First-principles data

r2SCAN gives Pt6GeSi2 [#189] a calculated band gap of 0.00 eV.
rVV10 predicts that TaVSn2S6TeSe [#156] (biaxially strained by +0.8% in the (0001) plane) has a calculated band gap of 0.00 eV.
LDA gives ordered ZnS0.5Se0.5 [#115] a calculated band gap of 1.52 eV.
GW (G0W0 from PBE) predicts that LaTaO4 [#115] has a calculated band gap of 3.15 eV.
GW (G0W0 from PBE) predicts that HfPtSi [#216] has a calculated band gap of 1.65 eV.
LDA predicts that ordered Mg0.25Cd0.25Zn0.5O [#1] has a calculated band gap of 0.78 eV.
HSE06@PBE predicts that alpha-CsSnI3 has a calculated band gap of 0.83 eV.
PBEsol gives YLaSi2O7 [#5] (in the YLuSi2O7 lattice) a calculated band gap of 4.95 eV.
HSE06@PBE gives ordered In0.5GaAl0.5O3 [#146] a calculated band gap of 4.05 eV.
HSE06@PBE gives AgAlW2O8 [P2/c] a calculated band gap of 4.14 eV.
r2SCAN predicts that cubic double perovskite Sr2MgWO6 (biaxially strained by +1.2% in the (001) plane) has a calculated band gap of 3.18 eV. In experiments on unstrained Sr2MgWO6 (I4/m), the optical gap is 3.6 eV (onset of absorption, approximate).
LDA gives ordered W0.5Mo0.5S1.5Se0.5 [#6] a calculated band gap of 0.74 eV.
MS2 predicts that Cs6CoZnCl10 [I-42m] has a calculated band gap of 2.43 eV.
PBE predicts that SrAl6ZrO12 [#5] (biaxially strained by -3% in the (100) plane) has a calculated band gap of 3.57 eV.
PBE gives brizziite (NaSbO3) (biaxially strained by +1.2% in the (0001) plane) a calculated band gap of 2.43 eV. Experiment gives unstrained NaSbO3 (ilmenite, R-3) a band gap of 3.6 eV.
PBEsol gives PtPdGeSi [#6] (+1.6% uniaxial deformation along [100]) a calculated band gap of 0.00 eV.
HSE03 gives ordered Sn0.5Si1.5Ge3Pb [#157] (biaxially strained by -1.6% in the (0001) plane) a calculated band gap of 0.00 eV.
PBE predicts that Zr2CIn MAX phase [P63/mmc] has a calculated band gap of 0.00 eV.
HSE06@PBE predicts that 2H-LiNbS2 [P63/mmc] (at 2 GPa) has a calculated band gap of 1.09 eV.
HSE06 gives ordered Sn0.25Si0.5Ge0.25O2 [#5] (+1.2% uniaxial deformation along [010]) a calculated band gap of 5.30 eV.
PBEsol gives ScY2Al2N5 [R3m] a calculated band gap of 2.16 eV.
HSE06@PBE predicts that Ca2ZnN2 [I4/mmm] has a calculated band gap of 1.82 eV. As measured, it has a band gap of 1.6 eV (crystalline Ca2ZnN2, powder).
rVV10 gives NiAgCu2In2 [#187] (P = 1.5 GPa) a calculated band gap of 0.00 eV.
PBEsol predicts that Nb2V2CN3 [#44] (+3% uniaxial deformation along [001]) has a calculated band gap of 0.00 eV.
HSEsol gives LiFePO4 [I-4] (spins ferromagnetic) a calculated band gap of 3.55 eV.
PBEsol+D3 gives 2H-AuAlO2 [#194] a calculated band gap of 0.71 eV.
PBE predicts that BiGa2N3 [P3m1] (on the lattice of InGa2N3) has a calculated band gap of 0.00 eV.
HSE03 gives graphite (C) [#194] ((0001)-plane biaxial strain: +3%, cell clamped out of plane) a calculated band gap of 0.00 eV. Experimentally, unstrained C (graphite, P63/mmc) has a band gap of 0.0 eV (0 K).
GFN1-xTB (tight binding) predicts that a 2D slab of ordered W0.5Mo0.5S1.75Se0.25 has a calculated band gap of 1.71 eV.
HSEsol gives AgCuS [Cmcm] (+2.4% uniaxial strain along [100]) a calculated band gap of 1.36 eV. Experimentally, unstrained AgCuS (room-temperature orthorhombic (beta), Cmc21) has a band gap of 0.9 eV (optical diffuse reflectance).
HSE06 gives wurtzite BeO (sheared by +1.12% between the [0001] and [11-20] axes) a calculated band gap of 9.50 eV. Experiment gives unstrained BeO (wurtzite, P63mc) a band gap of 10.6 eV.
PBE predicts that ordered In0.6Ga0.2Al0.2As [#8] has a calculated band gap of 0.00 eV.